Calculated properties

* hcp Pd (P63/mmc): optB86b-vdW (remark: doubtful) mean magnitude of the group velocity on the Fermi surface 2.435 10⁵ m/s
* barium monosilicide (BaSi) (Cmcm): LDA (remark: doubtful) mean magnitude of the group velocity on the Fermi surface 2.859 10⁵ m/s
* NiCu₂ (Immm): GGA-PBEsol mean magnitude of the group velocity on the Fermi surface 4.327 10⁵ m/s
* HgZnBiBr (P3m1): GGA-PBE (remark: doubtful) mean magnitude of the group velocity on the Fermi surface 3.420 10⁵ m/s
* dhcp lanthanum metal: revPBE (remark: doubtful) mean magnitude of the group velocity on the Fermi surface 2.316 10⁵ m/s
* full-Heusler Co₂FeSi: LDA mean magnitude of the group velocity on the Fermi surface 2.293 10⁵ m/s, maximum site-projected spin moment 2.574 Bohr magnetons [measured: ordered moment 2.6 μB (L2_1 full Heusler, for Fe, 300 K, XMCD at L2)]
* CrB-type SrSi (Cmcm): GGA-PBE (remark: doubtful) mean magnitude of the group velocity on the Fermi surface 3.589 10⁵ m/s
* hexagonal close-packed nickel: GGA-PBEsol (remark: doubtful) mean magnitude of the group velocity on the Fermi surface 2.025 10⁵ m/s
* tin antimonide (SnSb) (P4/mmm): PW91 (remark: doubtful) mean magnitude of the group velocity on the Fermi surface 11.32 10⁵ m/s
* indium monobismuthide (InBi) (P4/nmm): PW91 (remark: doubtful) mean magnitude of the group velocity on the Fermi surface 6.658 10⁵ m/s
* metallic silver (Ag): GGA-PBE mean magnitude of the group velocity on the Fermi surface 14.36 10⁵ m/s
* L12 PtAu₃: LDA (remark: doubtful) mean magnitude of the group velocity on the Fermi surface 6.878 10⁵ m/s